Compound; Space group; Method; Atomic volume [Å³/atom]; lab value
RuSn2; I4/mcm; HISS; 19; volume = 19.37 Å³/atom (diffraction)
Zr3Ni4Si4; Immm; r²SCAN; 14; -
SrGeOSe2; P212121; SevenNet-l3i5+D3(BJ) (machine-learned potential); 24; -
Al2SnSe; I-42d; HSE03; 27; -
CuBSSe; I212121; SOGGA; 15; -
CaSc2Pt3; P4/mmm; r²SCAN; 19; -
Co6Mg3Al2Si; Immm; r²SCAN; 12; -
PdAg5Sn2; P3m1; PBEsol; 18; -
GeS2-II; -; r2SCANh; 24; volume = 22.88 Å³/atom (diffraction)
MgAlInTe4; Ama2; PET-OMAD-S (machine-learned potential); 33; -
Zn2AlIn3Si2N8; C2; SG4; 12; -
Ir8Co; I4/mmm; r²SCAN; 14; -
BiInS3; Pnma; r2SCAN+SOC; 25; -
VMoFe2; P4/mmm; r²SCAN; 12; -
HgP2; Pna21; r²SCAN; 23; -
BaSrSb2O7; Amm2; MACE-MPA-0 (machine-learned potential); 15; -